Computed values

In the lab, MgO (Fm-3m) shows an ionisation energy of 6.7 eV (MIES). At the HSE06@PBE level, the (110) surface of MgO (F-43m) (6.4 Å film) shows an ionization energy of 6.92 eV.

At the PBE0@PBE level, a (11-20) thin film of lanthanum lutetium oxide (approximately 8 Å thick, indexed in the ordered unit cell, with Y on the outermost La sites) shows an ionization energy of 6.12 eV.

At the LDA level, alpha-cristobalite-like carbon dioxide(100) (4.1 Å thick film) shows an ionization energy of 7.93 eV.

When GeS (orthorhombic layered, Pnma) is measured, the ionisation energy is 5.74 eV (XPS). At the PBE+rVV10L level, a sheet of orthorhombic GeS (Pnma) (5 layers) shows an ionization energy of 4.88 eV.

At the LDA level, M'-yttrium tantalate(010) (P2/c, No. 13) (5.4 Å thick film) shows an ionization energy of 7.80 eV.

According to r²SCAN+D3(BJ)-ATM, a nanosheet of TiPBr (P3m1, No. 156) (2 layers thick) (remark: doubtful) has an ionization energy of 5.16 eV.

According to PBEsol+D3(BJ), Al3PAs2(100) (I-4m2, No. 119) (10.0 Å thick film) has an ionization energy of 5.31 eV.

According to PBE, magnesium phosphide(111) (Pn-3m, No. 224) (7.0 Å thick film) has an ionization energy of 4.26 eV.

At the r2SCAN level, a nanosheet of SnPtSe4 shows an ionization energy of 5.78 eV.

According to MS2, lanthanum copper oxytelluride(100) (P4/nmm, No. 129) (8.3 Å thick film) has an ionization energy of 3.11 eV.

According to LDA, hafnium silicate(010) (Cmmm, No. 65) (13.0 Å thick film) has an ionization energy of 7.53 eV.

According to HSE06@PBE, CdZnSe2(11-20) (R3m, No. 160) (4.2 Å thick film) has an ionization energy of 6.47 eV.

At the PBE+D3(BJ) level, a sheet of Sb6STe8 (C2/m) (1 layer) shows an ionization energy of 4.91 eV.

According to PBEsol, Sc5AlN6(100) (C2/m, No. 12) (6.6 Å thick film) has an ionization energy of 3.30 eV.

When AlAs (F-43m) is measured, the ionisation energy is 6 eV. At the WC level, WZ aluminum arsenide(11-20) (16.0 Å thick film) shows an ionization energy of 5.28 eV.

According to PBE+D3(BJ), a nanosheet of BiSb3Se2Te4 (Pm, No. 6) (1 monolayer) (remark: doubtful) has an ionization energy of 4.94 eV.

According to r²SCAN+D3(BJ), a nanosheet of PbSnO2 (P4/nmm, No. 129) (5 layers thick) (remark: doubtful) has an ionization energy of 3.35 eV.

According to r²SCAN+rVV10, GeSi2(11-20) (P3m1, No. 156) (3.9 Å thick hydrogen-passivated film) has an ionization energy of 5.16 eV.

According to PBEsol, a nanosheet of Hf2SnS5O (remark: doubtful) has an ionization energy of 6.23 eV.

At the PBE level, Sc2TiSiO7(010) (Cm, No. 8) (4.3 Å thick film) shows an ionization energy of 5.30 eV.

At the PBEsol+D3(BJ) level, RbAuS(100) (Cmcm, No. 63) (6.6 Å thick film) shows an ionization energy of 4.49 eV.

According to PBEsol+D3, In2Al2PAs3(010) (Cm, No. 8) (4.1 Å thick film) has an ionization energy of 5.38 eV.

According to vdW-DF-C09, the (010) surface of LaYO3 (P21/m) (3.7 Å film) has an ionization energy of 4.52 eV.

According to LDA, a nanosheet of GeBi2Te4 (R3m, No. 160) (1 monolayer) (remark: doubtful) has an ionization energy of 4.79 eV.